Calculated properties

cubic perovskite RbMgH3; DFT (r2SCAN); calculated smallest direct gap 4.92 eV
cubic RbOsCl6 [F-43m, no. 216]; r2SCAN+rVV10; calculated smallest direct gap 1.27 eV
tetragonal CsRb3Cl4 [P4/mmm, no. 123]; r2SCAN+rVV10; calculated smallest direct gap 5.95 eV
monoclinic CrVF5 [C2/c, no. 15]; DFT (r2SCAN); calculated smallest direct gap 0.79 eV
tetragonal Cs2SnBi2 [P42/mcm, no. 132]; hybrid DFT (HSE06); calculated smallest direct gap 0.70 eV; ρ 5.21 g/cc; signed distance to the hull of all other phases (positive above) 45 meV/atom
cubic Sr2TiMoO6 [Fm-3m, no. 225]; hybrid DFT (HSE06); calculated smallest direct gap 0.60 eV; ρ 5.62 g/cc
tetragonal Cs2CeCl6 [I4/m, no. 87]; DFT (PBE); calculated smallest direct gap 1.77 eV
hexagonal RbMgAs [P-6m2, no. 187]; hybrid DFT (HSE06); calculated smallest direct gap 1.26 eV
rhombohedral Ac2NiTiO6 [R-3, no. 148]; hybrid DFT (HSE06); calculated smallest direct gap 4.59 eV
monoclinic Y7Te8I5 [Cm, no. 8]; hybrid DFT (HSE06); calculated smallest direct gap 1.81 eV
Bi2CuMnO6 [P1]; DFT (r2SCAN); calculated smallest direct gap 0.39 eV
orthorhombic RbCdSb [Pnma, no. 62]; HSEsol; calculated smallest direct gap 0.58 eV; ρ 5.78 g/cc; signed distance to the hull of all other phases (positive above) 19 meV/atom
PbCl2-type CdF2; hybrid DFT (HSE06); calculated smallest direct gap 5.09 eV; ρ 6.70 g/cc; signed distance to the hull of all other phases (positive above) 47 meV/atom [measured: CdF2 (Fm-3m): smallest direct gap = 8.4 eV, density = 6.33 g/cm³ (298 K)]
tetragonal NaAgTe [P4/nmm, no. 129]; HSEsol; calculated smallest direct gap 1.18 eV; ρ 5.73 g/cc; signed distance to the hull of all other phases (positive above) -46 meV/atom
PbB6O10 [C2/c]; hybrid DFT (HSE06); calculated smallest direct gap 5.36 eV; ρ 3.57 g/cc
Cs2CoO3 [Cmcm]; DFT (PBE); calculated smallest direct gap 0.59 eV
monoclinic RbAgCuCl3 [P21, no. 4]; hybrid DFT (HSE06); calculated smallest direct gap 2.66 eV; ρ 3.47 g/cc; signed distance to the hull of all other phases (positive above) 9 meV/atom
rhombohedral Ca2Ge2ICl5 [R-3m, no. 166]; hybrid DFT (HSE06); calculated smallest direct gap 0.51 eV
Cs3CoCl5 [I4/mcm]; r2SCAN+U+rVV10; calculated smallest direct gap 3.62 eV
PtGeS [P213]; hybrid DFT (HSE06); calculated smallest direct gap 1.93 eV
cubic BaSrMn2O6 [Fm-3m, no. 225]; r2SCAN+U; calculated smallest direct gap 0.72 eV
RbLuTa2O7 [R3]; DFT (r2SCAN); calculated smallest direct gap 4.67 eV
monoclinic Na2PbCdO4 [C2/m, no. 12]; hybrid DFT (HSE06); calculated smallest direct gap 2.10 eV
tetragonal LiCoCrF6 [P42nm, no. 102]; r2SCAN+U; calculated smallest direct gap 3.70 eV
tetragonal K3VO4 [I-42m, no. 121]; DFT (r2SCAN); calculated smallest direct gap 4.32 eV
monoclinic Ra2LaPaO6 [P21/c, no. 14]; hybrid DFT (HSE06); calculated smallest direct gap 5.32 eV
triclinic Ag2PdCl5 [P-1, no. 2]; hybrid DFT (HSE06); calculated smallest direct gap 0.69 eV
cubic Cs2NaGaBr6 [Fm-3m, no. 225]; hybrid DFT (HSE06); calculated smallest direct gap 2.68 eV
orthorhombic TlBaInThTe5 [Cmc21, no. 36]; hybrid DFT (HSE06); calculated smallest direct gap 1.54 eV
BaLu2O4 [Fd-3m]; hybrid DFT (HSE06); calculated smallest direct gap 4.93 eV
orthorhombic CsAuTe [Pmma, no. 51]; hybrid DFT (HSE06); calculated smallest direct gap 1.84 eV; ρ 5.96 g/cc
MgSiAsP [Pmc21]; hybrid DFT (HSE06); calculated smallest direct gap 1.48 eV